Calculated properties

N2 V1 W1 (No. 44), Nb dopant on a vanadium site (Nb_V), site fraction 1/8 by r²SCAN → density of states within about 0.4 eV of the Fermi energy 0.482 states/eV per atom
Ge2 Nb1 O8 Sc1 (No. 82), neutral Ge monovacancy (VGe) (site 1 of 2), 24-atom host supercell by r2SCANh → computed HOMO-LUMO energy gap ΔEHL 1.690 eV, total spin magnetic moment of the cell 4 Bohr magnetons, maximum local spin moment 0.693 Bohr magnetons
La1 Na1 O2 (No. 141), Ca dopant on a Na site (CaNa), site fraction 1/8 by PBE → unit cell dimension a 4.832 Å, c lattice constant 11.65 Å, mean distance between the dopant and its 4 nearest neighbours 2.335 Å, change in average atomic volume 1.618 %
Bi1 Sb2 Sc1 Te6 (No. 6) by r2SCAN+rVV10 (remark: doubtful: it includes the strain energy of another functional's geometry) → heat of formation -0.48 eV atom⁻¹
P2-NaCoO2 (No. 194), neutral Na monovacancy (VNa), 32-atom host supercell by TPSS → total spin magnetic moment of the cell 1 Bohr magnetons, maximum local spin moment 0.116 Bohr magnetons
H2CdO2 (P-3m1), Ag substituting for Cd, 16.7% Ag by LDA → total spin magnetic moment of the cell 1 Bohr magnetons, maximum local spin moment 0.411 Bohr magnetons
B2 Co1 Fe2 Ni1 (No. 42) by PBEsol → density of states within about 0.2 eV of the Fermi energy 0.947 states/eV per atom, spin polarisation in the vicinity of the Fermi level -37.72 %, maximum local spin moment 1.859 Bohr magnetons
O2 Si1 (No. 4) by Vashishta (force field) → cell volume per atom 14.4 Å³/atom [observed: O2 Si1 (P3221): volume = 13.03 Å³/atom (diffraction)]
Mo1 N2 Ti1 (No. 164), (10-10)-oriented surface, t_film = 7.3 Å by LDA → specific surface energy 2.52 J/m2
Ag2 C1 O3 (No. 11), neutral Ag monovacancy (VAg), 36-atom host supercell by PBEsol → computed max. energy gap near EF 0.746 eV, computed HOMO-LUMO energy gap ΔEHL 0.000 eV [observed: undoped Ag2 C1 O3 (monoclinic, P21/m): band gap = 2.5 eV]
Nb1 Si4 Ti1 (No. 22) by MACE-MPA-0 (machine-learned potential) → cell volume per atom 14.5 Å³/atom
Hf1 O4 Sr2 (No. 55) by PBE → computed bandgap energy 3.47 eV
O4 Sc1 Ta1 (No. 7), N dopant on an O site (NO) (site 1 of 4), with 12.5% nitrogen by r²SCAN → computed max. energy gap near EF 1.191 eV, computed HOMO-LUMO energy gap ΔEHL 0.902 eV
ordered W0.5Mo0.5S1.5Se0.5 (No. 156), Ta dopant on a Mo site (TaMo), site fraction 1/4 by PBE+D3(BJ) → computed max. energy gap near EF 0.636 eV, computed HOMO-LUMO energy gap ΔEHL 0.000 eV
ordered Hf0.5Zr0.5O2 (No. 11), (010)-oriented surface, t_film = 5.4 Å by HSE06@PBE → electron affinity 2.21 eV
Mo2 W1 (No. 164), (0001)-oriented surface, t_film = 13.6 Å by LDA → WF 4.35 eV
ordered CdTe0.5Se0.5 (No. 123) by PBEsol → mass density 7.223 g cm⁻³, average nearest-neighbor distance ⟨dNN⟩ 2.915 Å, average distance from Te to its 6 nearest neighbors 2.916 Å, average distance from Se to its 6 nearest neighbors 2.916 Å
Al2 Pt1 Ta1 (No. 26), (010)-oriented surface, t_film = 11.3 Å by r²SCAN → density of states within about 0.2 eV of the Fermi energy 0.682 states/eV per atom
rocksalt LaP (No. 225), (001)-oriented surface, t_film = 12.0 Å by PBEsol → WF 3.70 eV
Lu1 O8 Ta2 Y1 (No. 5), N dopant on an O site (NO) (site 1 of 4), with 12.5% nitrogen by PBEsol → total spin magnetic moment of the cell 1 Bohr magnetons, maximum local spin moment 0.499 Bohr magnetons
CuInSe2 (R3m), (11-20) surface, 4.1 Å film by PBEsol → specific surface energy 0.29 J/m2
GeSe2 (P-3m1), Al substituting for Ge, 1 in 9 by LDA (remark: doubtful) → density of states within about 0.4 eV of the Fermi energy 0.388 states/eV per atom
ordered Ge0.5Si2.5N4 (No. 6), Al dopant on a Si site (AlSi) (site 1 of 5), with 10% aluminum by PBEsol (remark: doubtful: the moment doesn't fit the electron count, so bands are partly filled on this k-mesh) → total spin magnetic moment of the cell 0.671 Bohr magnetons, maximum local spin moment 0.118 Bohr magnetons
WMo3Te8 (P-6m2), neutral W-on-Mo antisite (site 2 of 2), 36-atom cell, from the pure elements by vdW-DF-cx (remark: doubtful: it includes the strain energy of another functional's geometry) → energy of formation 0.68 eV
Ce1 O2 S2 Zr1 (No. 160), freestanding sheet, 1-layer-thick film by MACE-MPA-0+D3(BJ) (machine-learned potential) → heat of formation -2.59 eV atom⁻¹
ordered In0.5Al0.5P0.5Sb0.5 (No. 160), neutral In monovacancy (VIn), 28-site supercell, all Δμ = 0 relative to the elemental phases by PET-OMat-S+D3(BJ) (machine-learned potential) → energy of formation 3.56 eV
Au1 In1 Se1 Te1 (No. 160), (11-20)-oriented surface, t_film = 4.5 Å by rev-vdW-DF2 → computed lowest direct band-gap energy E_dir 1.784 eV
BAs (P-6m2), sheet, 1 layer by rev-vdW-DF2 → electron affinity 4.24 eV
Al2 In1 Sb3 (No. 156), neutral In-on-Sb antisite defect (InSb) (next to 1 Al and 3 In), 24-site supercell, all Δμ = 0 relative to the elemental phases by PBEsol+D3 (remark: doubtful: it includes the strain energy of another functional's geometry) → energy of formation 1.21 eV
Zr2SnSiO8 (P-1) by PBEsol → mass density 5.635 g cm⁻³, average nearest-neighbor distance ⟨dNN⟩ 1.908 Å, unit cell dimension a 4.713 Å, b 5.518 Å, c lattice constant 5.563 Å, average distance from Zr to its 6 nearest neighbors 2.094 Å
ordered Ta0.5Nb0.5Te4 (No. 89) by PET-MAD-S 1.6 (machine-learned potential) → bulk modulus B 29 GPa
Hf3Si3N8 (R3), S substituting for N (next to 3 Si), 1 in 16 by PBEsol → unit cell dimension a 9.515 Å, c lattice constant 6.570 Å, mean distance between the dopant and its 3 nearest neighbours 2.249 Å, change in average atomic volume 6.957 %